{"compound": "tetragonal Zn2Na2CS", "space_group": "P4mm", "method": "LDA", "calculated smallest valence-to-conduction band gap at the same k-point [eV]": 1.157}
{"compound": "tetragonal Ru2MoTiN2", "space_group": "P4mm", "method": "LDA", "volume per atom [Å3/atom]": 11}
{"compound": "Sr2LaTaN4", "space_group": "C2/m", "method": "MACE-MPA-0 (machine-learned potential)", "remark": "without LO-TO splitting", "ω_max(Γ) [cm⁻¹]": 563}
{"compound": "MoSe2 (molybdenum diselenide)", "system": "2D sheet, in-plane strain: +1.5%, biaxial", "method": "HSE06@PBE", "calculated smallest valence-to-conduction band gap at the same k-point [eV]": 1.717}
{"compound": "monoclinic AuCoC2Se2", "space_group": "Pc", "method": "PET-OMat-S (machine-learned potential)", "volume per atom [Å3/atom]": 14}
{"compound": "rhombohedral Co3TaLi4O8", "space_group": "R-3m", "method": "PBEsol", "highest spin magnetic moment among all atomic sites [μ_B]": 2.675}
{"compound": "tetragonal FeRuSi4", "space_group": "P4/mmm", "method": "PET-OMat-S (machine-learned potential)", "remark": "without LO-TO splitting", "ω_max(Γ) [cm⁻¹]": 361}
{"compound": "orthorhombic Mn2TmCaO6", "space_group": "Pmc21", "method": "PBE+U", "formation energy per atom [eV per atom]": -2.8}
{"compound": "Cd2SeS", "space_group": "P-4m2", "system": "+1% uniaxial strain along [100]", "method": "PBEsol", "electron effective mass m* [m_0]": 0.08}
{"compound": "hexagonal MoP (molybdenum phosphide)", "space_group": "P-6m2", "system": "under uniaxial strain of -2% in the [11-20] direction", "method": "LDA", "volume per atom [Å3/atom]": 14, "observed": "unstrained MoP (P-6m2): volume 14.35 Å³/atom (diffraction)"}
{"compound": "tetragonal BiAlO4", "space_group": "P-421m", "system": "same cell size and shape as AlNbO4", "method": "PBEsol", "mean NN distance [Å]": 1.920, "average distance from the Bi site to its 6 nearest neighbors [Å]": 2.056}
{"compound": "hexagonal BN (boron nitride)", "space_group": "P63/mmc", "system": "+3.6% (0001) biaxial strain, out-of-plane dimension fixed", "method": "r2SCAN", "calculated smallest valence-to-conduction band gap at the same k-point [eV]": 3.917, "observed": "BN (hexagonal (layered), P63/mmc): smallest direct gap 6.42 eV (film, 300 K, photocurrent excitation spectroscopy)"}